Computed values

compound & space group & system & method & result & experiment \\
\hline
Sn4S5Se2Te & Cm & neutral S vacancy (site 4 of 4), 24-atom cell & r²SCAN+D3(BJ)-ATM & total spin magnetic moment of the cell 0.064 Bohr magnetons; maximum atom-resolved spin moment 0.011 Bohr magnetons & - \\
β-GaS & P6_3/mmc & nanosheet, 1 layer & HSE06 hybrid DFT & calculated band gap Eg 3.36 eV & GaS (beta-GaS, hexagonal layered, P63/mmc): band gap = 2.44 eV (few layers, 10.3 nm, spectroscopic imaging ellipsometry) \\